Calculated properties

According to r²SCAN, the (10-10) surface of Mo2Ga2C (P63/mmc) has a work function of 4.25 eV.
According to PBEsol, Ca7Pt24GeO48 (Cmmm) has a formation energy of -1.09 eV per atom.
According to r²SCAN, CaPd5Ge2 (Immm) has a bulk modulus of 122 GPa.
At the r²SCAN level, the ScFe<sub>4</sub>Si<sub>2</sub> (210) surface (Pnnm, #58) shows a surface energy of 2.27 J/m².
According to r²SCAN, Sc<sub>2</sub>AgZn<sub>16</sub> (R3m, #160) has a density of 7.21 g/cm³, an energy above competing phases of 2 meV/atom, a cohesive energy of 2.01 eV/atom and a states at Fermi level of 0.29 per eV per atom.
According to r²SCAN, the Sr<sub>2</sub>Ni<sub>9</sub>Zn (101) surface (Cmmm, #65) has a surface energy of 1.48 J/m².
At the r²SCAN+rVV10 level, the pyrochlore Bi<sub>2</sub>Ir<sub>2</sub>O<sub>7</sub> (111) surface shows a surface energy of 1.39 J/m².
According to r²SCAN, a neutral Si-site vacancy in orthorhombic Ba<sub>2</sub>SiO<sub>4</sub> (Si-rich conditions) has a formation energy of 12.41 eV.
At the HSE06 level, NiGa<sub>3</sub>(NO<sub>2</sub>)<sub>4</sub>(NO<sub>3</sub>)<sub>16</sub> (P1, #1) shows a calculated band gap of 2.30 eV.
According to r²SCAN+rVV10, a neutral Se-site vacancy in Ag<sub>3</sub>BiSe<sub>4</sub> (C2/m, #12) (Se-rich conditions) has a formation energy of 1.01 eV.
According to HSEsol, Zn<sub>2</sub>SnSiAs<sub>4</sub> (I-4, #82) has a net magnetic moment of 0.00 μB per atom.
According to r²SCAN+rVV10, the I<sub>3</sub>Br (1-10) surface (P-1, #2) has a surface energy of 0.11 J/m².
According to r²SCAN, Mg<sub>3</sub>Zr<sub>5</sub> (Pmm2, #25) has a shear modulus of 28 GPa and a Young's modulus of 74 GPa.
At the r²SCAN level, LiTbSe<sub>2</sub> (R-3m, #166) shows a volume of 23.3 Å³ per atom.
At the r²SCAN level, Ca<sub>3</sub>Fe<sub>3</sub>N<sub>5</sub> (P-1, #2) shows a net magnetic moment of 0.00 μB per atom.
According to r²SCAN, BaAg<sub>2</sub>SnS<sub>4</sub> (I222, #23) has a bulk modulus of 38 GPa.
According to r²SCAN+U, the Mg<sub>8</sub>V<sub>5</sub>O<sub>16</sub> (112) surface (P1, #1) has an adsorption energy of H on an anion of -0.63 eV.
At the r²SCAN+rVV10 level, Mg3CdSe4 (P-43m) shows a bulk modulus of 51 GPa.
According to r²SCAN+rVV10, the ScTi<sub>2</sub>N<sub>2</sub> (103) surface (Immm, #71) has a work function of 3.15 eV.
Experiment gives ZnCu2GeS4 (I-42m) a density of 4.354 g/cm³ (stannite, 300 K, X-ray). At the r²SCAN level, stannite ZnCu2GeS4 shows a density of 4.41 g/cm³, an energy above competing phases of -1 meV/atom and a cohesive energy of 3.67 eV/atom.
At the r²SCAN level, Sc<sub>3</sub>GaO<sub>6</sub> (P1, #1) shows a shear modulus of 81 GPa and a Young's modulus of 213 GPa.
According to r²SCAN+U, RbMn<sub>4</sub>Se<sub>8</sub> (R-3m, #166) (remark: the magnetic order is undecided) has a net magnetic moment of 1.00 μB per atom.
At the derived from HSE06, and from the study of doping limits (r²SCAN+rVV10, against HSE06's band edges) level, BaAs<sub>2</sub>S<sub>4</sub> (P2<sub>1</sub>/c, #14) shows a span between the two doping limits of 0.81 eV.
According to RPBE, the (0001) surface of mitrofanovite Pt3Te4 (R-3m) has an adsorption energy of H by RPBE of 0.52 eV, an adsorption energy of S by RPBE of 0.90 eV and an adsorption energy of H less that of S by RPBE of -0.38 eV.
Experimentally, LaErO3 (Pnma) has a volume of 15.00 Å³/atom (diffraction). According to r²SCAN, perovskite LaErO<sub>3</sub> has a volume of 14.9 Å³ per atom.
According to HSE06, BaSr<sub>3</sub>Hf<sub>4</sub>O<sub>12</sub> (Pm, #6) has a calculated band gap of 5.64 eV.
At the r²SCAN+rVV10 level, the Mo<sub>3</sub>N<sub>2</sub> (01-12) surface (R-3m, #166) shows a surface energy of 3.16 J/m².
According to r²SCAN, the Y<sub>2</sub>InGaGe (012) surface (Pmc2<sub>1</sub>, #26) has a surface energy of 1.14 J/m².
According to r²SCAN+rVV10, the (100) surface of Y5Ir2Te2 (Cmce) has a surface energy of 0.59 J/m².
At the r²SCAN+D4 level, TiTeSe (P3m1, #156) shows a barrier to sliding of 2.30 meV/Å² and a barrier to sliding, at the harder gap if there are two of 2.30 meV/Å².
According to HSE06, pyrochlore Gd<sub>2</sub>Hf<sub>2</sub>O<sub>7</sub> has a calculated band gap of 4.98 eV.
According to r²SCAN+rVV10, NiIn<sub>31</sub>Te<sub>16</sub>S<sub>32</sub> (Cm, #8) (remark: the magnetic order is undecided) has a net magnetic moment of 0.04 μB per atom.